DFT results

1T-SnSe$_{2}$ [#164] by rVV10 → lattice parameter along the a axis 3.935 Å, lattice parameter c 6.045 Å, ρ$_{calc}$ 5.668 g/cm³, average nearest-neighbour interatomic distance 2.785 Å [experiment: a = 3.81, c = 6.14 Å (single crystal), density = 6.01 g/cm³ (trigonal)]
Na$_{2}$TaNbO$_{6}$ [#38] by DFT-LDA → hole eff. mass (directional harmonic avg.) 4.180 m₀
Cs$_{2}$SnI$_{6}$ double perovskite, ε_[001] = +2%, uniaxial by DFT (r2SCAN) → E(ε) − E(0) 0.512 meV atom⁻¹, uniaxial stress (tension positive) 0.196 GPa
LaZnFeO4 [R3m] by DFT (r2SCAN) (remark: doubtful: it includes the strain energy of another functional's geometry) → E$_{form}$ -2.31 eV atom⁻¹
face-centered cubic Pd by DFT (PBE) → N(E) within ~0.2 eV of E$_{F}$ 2.246 states/eV per atom, mean carrier speed at the Fermi energy 2.748 10⁵ m/s, Voigt–Reuss–Hill shear modulus 42.81 GPa, Hill-averaged Young's modulus 118.4 GPa, single-crystal elastic constant C11 200.7 GPa, single-crystal elastic constant C44 63.26 GPa [experiment: shear modulus = 43 GPa (polycrystal), Young's modulus = 123 GPa (polycrystal, conventional grain size), C11 = 222.13 GPa (single crystal, 293 K, ultrasonic), C44 = 71.7 GPa (at room temperature, on a single crystal)]
AsSI [Pnma], +1% biaxial strain in the (001) plane by rev-vdW-DF2 → E(ε) − E(0) 0.752 meV atom⁻¹, avg. in-plane stress (+ = tension) 0.478 GPa
MgSnGe2N4 [Cm] by HSE06@PBE → theoretical E$_{g}$ 1.58 eV
CdZn$_{3}$S$_{2}$Se$_{2}$ [#156] by Stillinger-Weber (force field) (remark: without LO-TO splitting) → highest phonon wavenumber at q = 0 (without LO–TO splitting) 449 cm-1
VMoSe$_{3}$S [#156], constrained to the WMoSe$_{3}$S lattice by HSE06+D3(BJ)-ATM → net magnetization 0.17 μB/atom
CdHgZn$_{3}$Te$_{5}$ [#8], ordering with Cm symmetry, 67% of pairs unlike by DFT (PBEsol) → ρ$_{calc}$ 6.316 g/cm³, average nearest-neighbour interatomic distance 2.660 Å, lattice parameter along the a axis 7.637 Å, b lattice parameter 21.98 Å, lattice parameter c 7.637 Å, conventional-cell β 109.8 deg
Cs2CuGaI6 [Fm-3m] by PET-MAD-S 1.6 (machine-learned potential) (remark: without LO-TO splitting) → highest phonon wavenumber at q = 0 (without LO–TO splitting) 128 cm-1
PtPdCo$_{2}$Si$_{4}$ [#6] by LAK → Fermi-level density of states 0.150 states/eV per atom
TiTaCo6 [P4/mmm] by DFT-LDA → lattice parameter along the a axis 3.531 Å, lattice parameter c 7.031 Å, ρ$_{calc}$ 11.04 g/cm³, average nearest-neighbour interatomic distance 2.474 Å, d$_{min}$(Ti–first shell) 2.467 Å, maximum first-shell Ti–neighbour separation r$_{max}$ 2.496 Å
Ta$_{2}$O$_{5}$ [#65] by PET-OMAD-S (machine-learned potential) → lowest Γ-point phonon frequency excluding acoustic modes (imaginary reported as negative) 19.53 cm-1
RuCo$_{2}$Pd [#123] by DFT (PBEsol) (remark: doubtful) → N(E) within ~0.4 eV of E$_{F}$ 1.559 states/eV per atom, max. atomic spin moment m$_{s}$ 1.341 μB
IrNiSi2 [Pmm2] by rSCAN → N(E) within ~0.4 eV of E$_{F}$ 0.282 states/eV per atom
Mg$_{2}$Cd$_{4}$ZnSe$_{7}$ [#160], uniaxial ε_[0001] = +3%, ε$_{⊥}$ = 0 by PET-OMAD-S (machine-learned potential) → E(ε) − E(0) 6.021 meV atom⁻¹, uniaxial stress (tension positive) 2.396 GPa
1T-NbTe$_{2}$ [#164], -1.5% equibiaxial strain in (0001) by PBE+D3(BJ) (remark: without LO-TO splitting) → highest phonon wavenumber at q = 0 (without LO–TO splitting) 265 cm-1 [experiment: unstrained NbTe2 (monoclinic distorted 1T, C2/m): highest zone-centre phonon = 254.1 cm⁻¹ (Raman spectroscopy)]
NbMnB4 [Pmmm] by SCAN → N(E) within ~0.4 eV of E$_{F}$ 0.328 states/eV per atom, max. atomic spin moment m$_{s}$ 3.217 μB
TaAg3 [Pm-3m], on the lattice of TaIr3 by PET-MAD-S 1.6 (machine-learned potential) → lowest Γ-point phonon frequency excluding acoustic modes (imaginary reported as negative) 128.3 cm-1
Ga$_{3}$AlNSb$_{3}$ [#156] by DFT (PBE) → ρ$_{calc}$ 5.000 g/cm³, average nearest-neighbour interatomic distance 2.427 Å, lattice parameter along the a axis 4.149 Å, lattice parameter c 13.71 Å, average nearest-neighbor distance at the 4-coordinate N site 2.311 Å
t-Te, -1.6% equibiaxial strain in (0001) by PET-OMat-S+D3(BJ) (machine-learned potential) → lowest Γ-point phonon frequency excluding acoustic modes (imaginary reported as negative) 78.54 cm-1
Sn2STe, sheet, +4% biaxial strain in its plane by PBE+SOC → theoretical lowest direct bandgap 0.781 eV
Ga3In3N4As2 [Cm] by DFT (PBE) → ρ$_{calc}$ 6.001 g/cm³, average nearest-neighbour interatomic distance 2.105 Å, lattice parameter along the a axis 19.17 Å, b lattice parameter 3.656 Å, lattice parameter c 5.995 Å, conventional-cell β 90.37 deg